DFT results

| Crystal | Symmetry | System | Functional | Remark | Result | lab value |
|---|---|---|---|---|---|---|
| Al2CdPt | P-3m1 | - | PBE | doubtful: it includes the strain energy of another functional's geometry | ΔEf -0.39 eV atom⁻¹ | - |
| Ge2NiPd | Pmn2_1 | neutral nickel vacancy, 32-atom cell, from the pure elements | PBEsol | - | ΔEf 1.32 eV | - |
| MoNbS4 | P-6m2 | neutral sulfur vacancy (next to 3 Mo), 24-atom cell | PBE+D3(BJ) | - | average outward relaxation of the first-neighbor shell around the defect -0.017 Å; largest atomic shift in the host crystal 0.060 Å | - |
| C14 Al2Zr | P6_3/mmc | - | MACE-MPA-0 (machine-learned potential) | - | ΔEf -0.53 eV atom⁻¹ | formation enthalpy -147 kJ/mol (298.15 K, value recommended from a review of earlier thermodynamic measurements) |
| (100)-oriented MnO3Se surface | Pnma | 6.0 Å film | LDA | not the ground state | maximum spin magnetic moment on a single atom 4.785 μB | - |
| NiPdSi2 | P2_1 | - | PBEsol | - | density of electronic states g(E) within roughly 0.2 eV on either side of the Fermi level 0.308 states/eV per atom | - |
| (11-20)-oriented Al2Th surface | P6/mmm | 4.4 Å film | r2SCAN | - | theoretical band gap 0.00 eV | - |
| bcc Fe | - | - | PBE | - | density of electronic states g(E) within roughly 0.2 eV on either side of the Fermi level 0.969 states/eV per atom; average electron speed at the Fermi level 3.976 10⁵ m/s; spin polarization near EF 46.42 %; maximum spin magnetic moment on a single atom 2.166 μB | ordered moment 2.2 μB (for Fe, polarized neutron diffraction) |
| AgCu3Pt2 | Amm2 | - | PBEsol | - | density of electronic states g(E) within roughly 0.2 eV on either side of the Fermi level 0.365 states/eV per atom | - |
| Ga4SSeTe2 | P3m1 | neutral sulfur vacancy, 32-atom cell, from the pure elements | PBE+D3(BJ) | doubtful | ΔEf 3.04 eV | - |
| PtS2 | P-3m1 | isolated sheet, 3 layers | LAK | - | theoretical direct band gap 1.440 eV | - |
| (010)-oriented GeSb2Se2SnTe3 surface | Cm | 11.8 Å film | PBEsol | - | electron affinity 3.99 eV | - |
| LaCu2Sn2 | P4/nmm | - | PBE | - | V/N 21.9 Å³/atom | volume 20.94 Å³/atom (diffraction) |
| ZnSnSb2 | P-4m2 | (001) surface, 14.1 Å film | PBEsol | - | work function Φ 4.60 eV | - |
| Mg2ZnCl6 | C2/m | sheet, 1 layer | PBE+D3(BJ) | - | theoretical direct band gap 4.876 eV | - |
| Na4MgTe2Br2 | I4/mmm | - | LDA | - | V/N 25.5 Å³/atom | - |